Formula & Symmetry & Case & Functional & Remark & Result & expt. \\
\hline
NbRu$_{3}$ & I4/mmm, no. 139 & uniaxial strain ∥ [001]: -3.6%, transverse dimensions constant & HSE06 & - & density of states within about 0.2 eV of the Fermi level 0.681 states/eV per atom; mean Fermi velocity 6.564 10⁵ m/s & - \\
Sr$_{4}$PbSeI$_{2}$ & P2/m, no. 10 & fixed Ba$_{4}$PbSeI$_{2}$ cell & HSE06 & - & theoretical smallest direct gap 0.263 eV & - \\
NaLiCuF$_{6}$ & P312, no. 149 & - & SevenNet-0 (machine-learned potential) & - & volume 12 Å³/atom & - \\
ScIn$_{3}$AlN$_{5}$ & Imm2, no. 44 & biaxially strained by +2% in the (001) plane & GAM & - & energy relative to the unstrained cell 5.052 meV/atom; mean in-plane stress, positive in tension 2.755 GPa & - \\
Cs$_{2}$PbCrCl$_{6}$ & Fm$\bar{3}$m, no. 225 & ferromagnetic (101) planes stacked antiferromagnetically & PBEsol & - & density of states within about 0.4 eV of the Fermi level 0.273 states/eV per atom; largest spin moment on one atom 3.502 μB; energy relative to the ferromagnetic start 135.7 meV per Cr atom & - \\
UReB3 & P63/mmc & +0.8% uniaxial strain along [11-20] & PBEsol & - & density of states within about 0.2 eV of the Fermi level 0.707 states/eV per atom; energy relative to the unstrained cell 1.239 meV/atom; uniaxial stress, positive in tension 4.187 GPa & - \\
CuMnGaS$_{3}$ & P1, no. 1 & ferromagnetic alignment & TPSSh & - & largest spin moment on one atom 4.324 μB & - \\
Nb5Ni & Cmmm & -2% uniaxial strain along [001] & r2SCAN & - & lattice constant a 4.598 Å; lattice constant b 13.42 Å; lattice constant c 3.233 Å; density 8.712 g/cm³; mean distance to the nearest neighbour 2.717 Å; shortest distance from Nb to its first shell of neighbours 2.713 Å & - \\
CAl4Cl6O & R3m & - & LDA & - & theoretical smallest direct gap 2.381 eV & - \\
Pd$_{2}$AuAgSn$_{4}$ & P$\bar{3}$m1, no. 164 & fixed Pd$_{2}$AuCuSn$_{4}$ cell & r2SCAN & - & mean distance to the nearest neighbour 2.713 Å; mean distance from the Ag site to its 8 nearest neighbours 2.791 Å & - \\
L12 Pt3Sn & Pm-3m & +2% uniaxial strain along [111] & HSE06 & - & volume 16 Å³/atom & unstrained Pt3Sn (Pm-3m): volume 16.00 Å³/atom (diffraction) \\
rock-salt TaC & Fm-3m & -3.6% biaxial strain in the (111) plane, other dimensions held & HSE06 & - & density of states within about 0.2 eV of the Fermi level 0.236 states/eV per atom; mean Fermi velocity 12.31 10⁵ m/s; energy relative to the unstrained cell 81.29 meV/atom; mean in-plane stress, positive in tension -35.60 GPa & - \\
CIF$_{3}$ & Cmc2$_{1}$, no. 36 & biaxially strained by +1.5% in the (010) plane & r2SCAN+D3(BJ) & - & volume 20 Å³/atom & - \\
Li$_{3}$Sn & Fm$\bar{3}$m, no. 225 & - & LDA & - & volume 16 Å³/atom & - \\
Na$_{3}$Ba$_{3}$Sb$_{2}$Bi & P$\bar{6}$2m, no. 189 & - & SCAN+rVV10 & - & mean electron effective mass 0.20 m_e & - \\
CaCrIrGe$_{2}$ & I$\bar{4}$m2, no. 119 & - & PBEsol & doubtful & magnetocrystalline anisotropy (positive for an easy axis) 0.465 meV/atom; magnetocrystalline anisotropy per volume (positive for an easy axis) 4.246 MJ/m³ & - \\